Computed values

r²SCAN predicts that orthorhombic InCr2B2 (space group Cmmm) has a lattice constant a of 2.924 Å, a lattice constant b of 12.45 Å, a lattice constant c of 2.940 Å, a density of 7.462 g/cm³, a mean distance to the nearest neighbour of 2.088 Å and a shortest distance from In to its first shell of neighbours of 2.635 Å.
HSE06 predicts that trigonal ordered ZnS0.5Te0.5 (space group P3m1) (biaxially strained by -2.4% in the (11-20) plane) has a lattice constant a of 4.043 Å, a lattice constant c of 19.62 Å, a density of 5.096 g/cm³, a mean distance to the nearest neighbour of 2.413 Å, a shortest distance from S to its first shell of neighbours of 2.309 Å and a longest distance from S to its first shell of neighbours of 2.456 Å.
r2SCAN+rVV10 gives WMoSSe3 (space group Pmn21) a lattice constant a of 3.268 Å, a lattice constant b of 5.660 Å, a lattice constant c of 12.99 Å, a density of 7.582 g/cm³ and a mean distance to the nearest neighbour of 2.469 Å.
Experimentally, GaNi2Ti (Fm-3m) has a = 5.88 Å (diffraction). r²SCAN gives L21 GaNi2Ti a lattice constant a of 5.833 Å, a density of 7.866 g/cm³ and a mean distance to the nearest neighbour of 2.526 Å.
As measured, unstrained CuLaSi (P63/mmc) has a = 4.265, c = 8.154 Å (diffraction). r²SCAN predicts that hexagonal CuLaSi (space group P63/mmc) ([11-20] axis strained uniaxially by -4.5%) has a lattice constant a of 4.185 Å, a lattice constant c of 8.614 Å, a density of 6.014 g/cm³, a mean distance to the nearest neighbour of 2.641 Å, a shortest distance from La to its first shell of neighbours of 3.178 Å and a longest distance from La to its first shell of neighbours of 3.286 Å.
r²SCAN predicts that tetragonal AlGa2Ir3 (space group P4/mmm) has a lattice constant a of 3.014 Å, a lattice constant c of 9.050 Å, a density of 15.01 g/cm³ and a mean distance to the nearest neighbour of 2.608 Å.
r²SCAN gives trigonal Al4CuAg2Ir (space group P3m1) ([11-20] axis strained uniaxially by -0.8%) a lattice constant a of 4.226 Å, a lattice constant c of 8.152 Å, a density of 7.679 g/cm³, a mean distance to the nearest neighbour of 2.544 Å, a shortest distance from Cu to its first shell of neighbours of 2.430 Å and a longest distance from Cu to its first shell of neighbours of 2.925 Å.
r²SCAN predicts that tetragonal ordered Sc0.5In0.5N (space group I41/amd) (pressure: 7.5 GPa) has a lattice constant a of 4.549 Å, a lattice constant c of 9.038 Å, a density of 6.670 g/cm³, a mean distance to the nearest neighbour of 2.224 Å, a shortest distance from In to its first shell of neighbours of 2.275 Å and a longest distance from In to its first shell of neighbours of 2.312 Å.
r²SCAN predicts that trigonal NbTaSi3C5 (space group P3m1) (pressure: 3 GPa) has a lattice constant a of 3.171 Å, a lattice constant c of 13.50 Å, a density of 5.906 g/cm³, a mean distance to the nearest neighbour of 1.931 Å, a shortest distance from Ta to its first shell of neighbours of 2.018 Å and a longest distance from Ta to its first shell of neighbours of 2.139 Å.
r2SCAN+rVV10 gives orthorhombic iron tetrafluoride (FeF4) (space group Cmmm) ([100] axis strained uniaxially by -0.75%) (remark: not the ground state; doubtful: two programs disagree under rVV10) a lattice constant a of 5.840 Å, a lattice constant b of 6.882 Å and a mean transverse strain of 2.074 %.
r²SCAN predicts that monoclinic Al2GaMg2 (space group P2/m) has a lattice constant a of 4.513 Å, a lattice constant b of 2.961 Å, a lattice constant c of 7.233 Å, a density of 3.103 g/cm³, a mean distance to the nearest neighbour of 2.797 Å and a β of the conventional cell of 107.4 °.
In experiments on InCl (Cmcm), the density is 4.18 g/cm³ (red, 298 K). r²SCAN gives orthorhombic indium(I) chloride (InCl) (space group Cmcm) a lattice constant a of 4.295 Å, a lattice constant b of 12.37 Å, a lattice constant c of 4.444 Å, a density of 4.228 g/cm³, a mean distance to the nearest neighbour of 2.816 Å and a shortest distance from Cl to its first shell of neighbours of 2.816 Å.
r²SCAN predicts that tetragonal SnHgCuNaSe4 (space group I-4) has a lattice constant a of 5.870 Å, a lattice constant c of 12.73 Å, a density of 5.466 g/cm³ and a mean distance to the nearest neighbour of 2.527 Å.
HSE06 gives trigonal Cs3As2Cl9 (space group P-3m1) a lattice constant a of 7.571 Å, a lattice constant c of 9.089 Å, a density of 3.193 g/cm³ and a mean distance to the nearest neighbour of 2.697 Å.
r²SCAN gives orthorhombic MgBa2As2 (space group Cmc21) a lattice constant a of 4.598 Å, a lattice constant b of 17.39 Å, a lattice constant c of 8.193 Å, a density of 4.550 g/cm³, a mean distance to the nearest neighbour of 2.934 Å and a mean distance from Ba to its 7 nearest neighbours of 3.435 Å.
GGA-PBEsol predicts that rhombohedral ZnCdMg2O4 (space group R3m) has a lattice constant a of 3.065 Å, a lattice constant c of 30.51 Å, a density of 5.827 g/cm³, a mean distance to the nearest neighbour of 2.149 Å, a shortest distance from O to its first shell of neighbours of 2.110 Å and a longest distance from O to its first shell of neighbours of 2.327 Å.
r²SCAN predicts that hexagonal CSi3 (space group P-6m2) (biaxially strained by +2.25% in the (0001) plane) has a lattice constant a of 3.499 Å, a lattice constant c of 11.62 Å, a density of 2.596 g/cm³, a mean distance to the nearest neighbour of 2.047 Å, a shortest distance from C to its first shell of neighbours of 1.922 Å and a longest distance from C to its first shell of neighbours of 2.095 Å.
HSE06 predicts that HfZrTi2Ni4Ge4 (space group Pm) has a lattice constant a of 7.002 Å, a lattice constant b of 4.043 Å, a lattice constant c of 7.021 Å, a density of 7.891 g/cm³, a mean distance to the nearest neighbour of 2.424 Å and a β of the conventional cell of 109.4 °.
GGA-PBEsol predicts that Cd3HgSn4S4 (space group Cm) has a lattice constant a of 11.98 Å, a lattice constant b of 7.934 Å, a lattice constant c of 7.227 Å, a density of 6.531 g/cm³, a mean distance to the nearest neighbour of 2.674 Å and a β of the conventional cell of 122.4 °.
r2SCAN+D3(BJ) gives trigonal MoNbSe3Te (space group P3m1) a lattice constant a of 3.441 Å, a lattice constant c of 13.11 Å, a density of 6.839 g/cm³, a mean distance to the nearest neighbour of 2.595 Å, a shortest distance from Mo to its first shell of neighbours of 2.540 Å and a longest distance from Mo to its first shell of neighbours of 2.713 Å.
GGA-PBEsol gives DyRu2P2 (space group I4/mmm) a lattice constant a of 4.010 Å, a lattice constant c of 9.479 Å, a density of 9.296 g/cm³ and a mean distance to the nearest neighbour of 2.478 Å.
r²SCAN predicts that orthorhombic TaCu3S2Te2 (space group Cmm2) (pressure: 2 GPa) has a lattice constant a of 7.892 Å, a lattice constant b of 8.140 Å, a lattice constant c of 5.596 Å, a density of 6.382 g/cm³, a mean distance to the nearest neighbour of 2.380 Å and a shortest distance from S to its first shell of neighbours of 2.307 Å.
r²SCAN gives monoclinic HfCs2Cl4Br2 (space group C2/m) a lattice constant a of 12.94 Å, a lattice constant b of 7.432 Å, a lattice constant c of 6.189 Å, a density of 4.162 g/cm³, a mean distance to the nearest neighbour of 2.766 Å and a β of the conventional cell of 90.77 °.
r²SCAN gives rhombohedral BaLi4As2 (space group R-3m) a lattice constant a of 4.459 Å, a lattice constant c of 25.06 Å, a density of 3.636 g/cm³ and a mean distance to the nearest neighbour of 2.717 Å.
Measurements on unstrained AlSb (zincblende, F-43m) find a density of 4.22 g/cm³. GGA-PBEsol gives AlSb (space group P63/mmc) (+1% biaxial strain in the (0001) plane) a lattice constant a of 4.111 Å, a lattice constant c of 6.352 Å, a density of 5.315 g/cm³, a mean distance to the nearest neighbour of 2.856 Å, a shortest distance from Sb to its first shell of neighbours of 2.856 Å and a longest distance from Sb to its first shell of neighbours of 2.856 Å.
r²SCAN predicts that MoCo (space group P4/mmm) (+1% biaxial strain in the (001) plane) has a lattice constant a of 2.651 Å, a lattice constant c of 3.646 Å, a density of 10.03 g/cm³, a mean distance to the nearest neighbour of 2.615 Å, a shortest distance from Mo to its first shell of neighbours of 2.615 Å and a longest distance from Mo to its first shell of neighbours of 2.651 Å.
r²SCAN predicts that tetragonal Cu2Pd (space group I4/mmm) has a lattice constant a of 2.944 Å, a lattice constant c of 8.748 Å, a density of 10.23 g/cm³ and a mean distance to the nearest neighbour of 2.497 Å.
As measured, unstrained TiIr3 (Pm-3m) has a = 3.845 Å (diffraction). r²SCAN predicts that L12 TiIr3 (space group Pm-3m) (+2% biaxial strain in the (111) plane) has a lattice constant a of 3.891 Å, a density of 17.62 g/cm³, a mean distance to the nearest neighbour of 2.724 Å, a shortest distance from Ir to its first shell of neighbours of 2.724 Å, a longest distance from Ir to its first shell of neighbours of 2.777 Å and a strain normal to the (111) plane of -0.936 %.
r²SCAN gives trigonal Sr2TeCl2 (space group P-3m1) a lattice constant a of 4.809 Å, a lattice constant c of 8.056 Å, a density of 3.846 g/cm³ and a mean distance to the nearest neighbour of 3.059 Å.
r²SCAN gives tetragonal CuPtW (space group P4/nmm) a lattice constant a of 2.757 Å, a lattice constant c of 11.19 Å, a density of 17.27 g/cm³ and a mean distance to the nearest neighbour of 2.627 Å.
As measured, CuNbO3 (C2/m) has a = 9.499, b = 8.439, c = 6.768 Å (powder X-ray diffraction, on the paper's own axes). r²SCAN predicts that CuNbO3 (space group C2/m) (+3% biaxial strain in the (100) plane) has a lattice constant a of 9.422 Å, a lattice constant b of 8.806 Å, a lattice constant c of 6.948 Å, a density of 4.716 g/cm³, a mean distance to the nearest neighbour of 1.844 Å and a shortest distance from O to its first shell of neighbours of 1.791 Å.
r²SCAN gives orthorhombic GaPt2CaSr (space group Imm2) a lattice constant a of 4.244 Å, a lattice constant b of 5.713 Å, a lattice constant c of 9.250 Å, a density of 8.701 g/cm³, a mean distance to the nearest neighbour of 2.786 Å and a shortest distance from Ca to its first shell of neighbours of 3.098 Å.